DFT results

In the lab, MgTe (F-43m) at ambient pressure shows a band gap of 3.6 eV. HSE06@PBE gives MgTe [P63/mmc] (at 2 GPa) a calculated smallest direct gap of 1.331 eV.